Simulation summary

Compound  Symmetry  System  Functional  Remark  Result  observed
beta-TaNO  -  (010) surface, t_film = 10.1 Å  HSE06@PBE  -  ionization potential 3.9 eV  -
gallium(III) selenide (Ga₂Se₃)  -  thin film exposing the (010) face, ~12 Å thick  HSE06@PBE  -  calculated smallest direct gap 2.258 eV  -
Rb₃CsO₄  #5  -  PBEsol  -  mean electronic relative permittivity 2.916; long-wavelength refractive index (mean over directions) 1.708  -
Hf3Ti5N4  Amm2  -  PET-OMat-S (machine-learned potential)  -  formation energy -1.3 eV/atom  -
HgCdMgTe₃  #44  (010) surface, t_film = 9.2 Å  HSE06@PBE  -  electron affinity 3.7 eV  -
Sn₂SiC  #31  -  PBEsol  -  density of states within about 0.4 eV of the Fermi level 0.349 states/eV per atom  -
Sn₃TiS₄Te₄  #160  -  PET-OMat-S (machine-learned potential)  -  volume 29 Å³/atom  -
SnGeSe₂  #26  -  rev-vdW-DF2  -  volume 25 Å³/atom  -
Fe2O3  R-3c  -  PET-OMat-S (machine-learned potential)  -  volume 11 Å³/atom  Fe2O3 (C2/c): volume = 10.07 Å³/atom (293 K, diffraction)
PdK₂C₂  #164  neutral H interstitial defect, 30-atom supercell, referenced to the pure elements  PET-OMat-S (machine-learned potential)  -  formation energy 0.6 eV  -
SnGe₂Si₃N₈  #6  -  MACE-MPA-0 (machine-learned potential)  -  shear modulus (Hill average) 71.67 GPa; Young's modulus (Hill average) 185.0 GPa  -
Ga₂TeSe  #156  -  PBE+D3  -  hole mass (harmonic mean over directions) 0.116 m_e  -
FeSb2  Pnnm  (001) surface, 6.2 Å film  PBE  doubtful  work function 4.0 eV  -
Zn2SSe  R3m  -  r²SCAN  doubtful: it includes the strain energy of another functional's geometry  formation energy -0.9 eV/atom  -
1T-hafnium disulfide  -  free-standing 2D crystal, number of layers: 5  PBEsol  -  ionization potential 6.2 eV  -
SnSi₄C₃Ge₂  #156  -  r²SCAN+D3(BJ)  -  density of states within about 0.4 eV of the Fermi level 0.110 states/eV per atom  -
SnMg₂SiN₄  #82  Zn on the Mg site (site 1 of 2), site fraction 1/8  PBEsol  -  lattice constant a 4.699 Å; lattice constant c 8.795 Å; mean distance from the doped site to its 4 nearest neighbours 2.049 Å; change in volume per atom -0.541 %  -
HfTe2  P-3m1  neutral Hf interstitial, under +1.2% of biaxial strain in the (0001) plane, 27-atom cell  vdW-DF2  -  density of states within about 0.4 eV of the Fermi level 0.353 states/eV per atom  -
sylvanite (AgAuTe₄)  -  neutral H interstitial defect, 24-atom supercell  PBEsol  -  largest shift of a host atom 0.337 Å  -
ZnHgS₂  #156  -  PET-MAD-S 1.6 (machine-learned potential)  -  lowest optical phonon at the zone centre (negative if imaginary) 37.54 cm⁻¹  -
ZrTiPt2Si2  Pmn21  (100) surface, 7.7 Å film  PBE  -  surface energy 2.2 J/m2  -
InY₄N₅  #71  (010) surface, t_film = 9.7 Å  PBE  -  electron affinity 2.7 eV  -
CuNiSi  #216  (110) surface, t_film = 5.7 Å  revPBE  -  surface energy 1.4 J/m2  -
Ti₃SeS₂  #8  (010) surface, t_film = 8.2 Å  r²SCAN  -  work function 3.7 eV  -